At the GGA-PBEsol level, Sr2VGeO6 in Fm-3m, #225 shows a total magnetic moment per atom of 0.10 μB/atom.
At the r²SCAN level, chromium rhodium arsenide (CrRhAs) in P-62m, #189 (++− spin pattern) shows a total magnetic moment per atom of 0.41 μB/atom.
At the rMS-RPBEl level, cesium nickel fluoride (Cs2NiF5) in P4/mmm, #123 shows a total magnetic moment per atom of 0.00 μB/atom.
At the r²SCAN level, Fe3Ni2 intermetallic in R-3m, #166 shows a total magnetic moment per atom of 1.97 μB/atom. As measured, Fe0.6Ni0.4 (alloy, Fm-3m) has a saturation moment per atom of 1.82 μB.
According to LDA, NbMnRuGa intermetallic in F-43m, #216 has a total magnetic moment per atom of 0.20 μB/atom.
According to GGA-PBEsol, AgCuNiSn in Pmmm (on the lattice of AgCuPdSn) has a total magnetic moment per atom of 0.00 μB/atom.
According to r²SCAN, FeCo in R-3m (remark: doubtful: it relaxed to a cell whose proportions differ from the given one's by over 8%) has a total magnetic moment per atom of 2.35 μB/atom. As measured, Fe0.5Co0.5 (Pm-3m) has a saturation moment per atom of 2.42 μB (magnetization).
According to r²SCAN, cobalt gallium arsenide (Co5GaAs) in P4/mmm, #123 has a total magnetic moment per atom of 0.83 μB/atom.
According to GGA-PBEsol, ScVCu4Ga2 intermetallic in P4/mmm, #123 (remark: not the ground state) has a total magnetic moment per atom of 0.28 μB/atom.
At the HSE06 level, Co3AlNi4 intermetallic in P2/m, #10 shows a total magnetic moment per atom of 1.05 μB/atom.
At the AM05 level, PtMn intermetallic in P4/mmm, #123 (biaxial ε_∥ = +3%, (100) plane) shows a total magnetic moment per atom of 0.00 μB/atom.
At the rev-vdW-DF2 level, osmium chloride (OsCl4) in Cmmm, #65 (biaxial ε_∥ = +1%, (001) plane) shows a total magnetic moment per atom of 0.00 μB/atom.
According to LDA+SOC, Cu2CoAl3 intermetallic in P4/mmm, #123 has a total magnetic moment per atom of 0.04 μB/atom.
At the r²SCAN level, MnAgCuAl in F-43m (+2% biaxial strain in the (001) plane) shows a total magnetic moment per atom of 0.99 μB/atom.
According to rev-vdW-DF2, AgCrP2S6 in P2/c, #13 (uniaxially strained by +1.2% along [001]) (remark: not the ground state) has a total magnetic moment per atom of 0.30 μB/atom.
At the GGA-PBEsol level, TlAgMnSnCl6 in R3, #146 shows a total magnetic moment per atom of 0.50 μB/atom.
At the GGA-PBEsol level, Ta2CrFeRu2 intermetallic in C2/m, #12 shows a total magnetic moment per atom of 0.18 μB/atom.
According to r²SCAN, sodium iron ruthenium oxide (Na2FeRuO6) in R-3, #148 (remark: doubtful) has a total magnetic moment per atom of 0.16 μB/atom.
According to r²SCAN, chromium tungsten titanium carbide (Cr3WTi2C6) in C2/m, #12 (-4.5% axial strain along [010] at fixed cross-section) has a total magnetic moment per atom of 0.48 μB/atom.
According to LDA, PtNi intermetallic in Pmmn, #59 has a total magnetic moment per atom of 0.52 μB/atom. Experiment gives Ni0.5Pt0.5 (alloy, Fm-3m) a saturation moment per atom of 0.22 μB (average moment per atom).
According to GGA-PBEsol, Pd3Pt2Fe3 in R-3m (remark: not the ground state) has a total magnetic moment per atom of 1.34 μB/atom.
According to mBEEF, Fe3Co4Ga intermetallic in P4/mmm, #123 has a total magnetic moment per atom of 1.87 μB/atom.
According to GGA-PBEsol, Ba2CoOsO6 in Fm-3m (remark: not the ground state) has a total magnetic moment per atom of 0.39 μB/atom.
At the LDA level, Fe6Si in R-3m (at 2.5 GPa) shows a total magnetic moment per atom of 1.64 μB/atom.